When Ti4Al (Imma, No. 74) is calculated with GGA-PBEsol, the bulk modulus is 118 GPa.
When TlSbTe2 (R-3m) is calculated with HSE06, the average volume per atom is 34.0 Å³ per atom. As measured, TlSbTe2 (R-3m) has a volume of 32.93 Å³/atom (diffraction).
We ran RPBE on Y4InTe3 (Cmmm, No. 65) and found that its RPBE-calculated hydrogen adsorption energy ΔE_H* is -0.19 eV.
When ordered Mg0.5Zn0.5Se0.5S0.5 (P3m1, No. 156) is calculated with HSE06, the total magnetic moment per atom is 0.00 μB per atom.